First-principles data

Task: estimate the PW91 result for tetragonal InLiO (P4/mmm) (at 5 GPa).
Answer: average DOS within approximately ±0.2 eV of the Fermi level 0.148 states/eV per atom

Task: estimate the Tersoff (force field) result for hexagonal ordered Ge0.75Si0.25 (P6_3mc) (+3% shear strain between [0001] and [1-100]) (remark: without LO-TO splitting).
Answer: maximum zone-center phonon frequency (no LO-TO splitting) 434 1/cm

Task: estimate the vdW-DF2 result for WMoSe2Te2 (P3m1) (remark: doubtful: it includes the strain energy of another functional's geometry).
Answer: E_form -0.13 eV/atom

Task: estimate the GGA-PBEsol result for hcp osmium (+2.25% biaxial strain in the (0001) plane, other dimensions held).
Answer: mean nearest-neighbour distance 2.691 Å, min. Os–1NN distance 2.691 Å and maximum distance from Os to its first-shell neighbors 2.791 Å

Q: What does PET-MAD-S 1.6 (machine-learned potential) give for hexagonal Tl3ClBr2 (P-6m2) (+2.4% biaxial strain in the (0001) plane)?
A: The lowest Γ-point phonon frequency excluding acoustic modes (imaginary reported as negative) is 21.34 1/cm.

Q: What does GGA-PBEsol give for KCoF3 (P4/mmm)?
A: The maximum local spin moment is 2.517 μB.
In experiments on it, the ordered moment is 3.33 μB (powder, for Co, neutron diffraction).

Q: What does PET-OMAD-S+D3(BJ) (machine-learned potential) give for tetragonal PbSnO2 (P4/nmm) (+1.6% biaxial strain in the (001) plane)?
A: The lowest Γ-point phonon frequency excluding acoustic modes (imaginary reported as negative) is 42.34 1/cm.

Q: What does GGA-PBE give for Ruddlesden-Popper strontium orthotitanate (I4/mmm)?
A: The volume is 13.9 Å3/atom.
Experimentally, Sr2TiO4 (I4/mmm) has a volume of 13.58 Å³/atom (diffraction).

Task: estimate the GGA-PBE result for trigonal Y3Sc2BN6 (P3m1).
Answer: E_form -1.11 eV/atom

Task: estimate the GGA-PBE result for orthorhombic ordered Ge0.5Si0.5O2 (Cmmm) (-2% uniaxial strain along [100]).
Answer: ε(0) 13.0

Q: What does GFN1-xTB (tight binding) give for ZrSSe (C2/m) (remark: doubtful: it relaxed to a cell whose proportions differ from the given one's by over 8%)?
A: The theoretical band gap is 0.23 eV.
Experiment gives ZrSSe (alloy, P-3m1) a band gap of 1.32 eV (optical absorption).

Task: estimate the GGA-PBE result for orthorhombic ordered Mg0.5Cd0.5S0.5Se0.5 (Pmm2).
Answer: volume 26.4 Å3/atom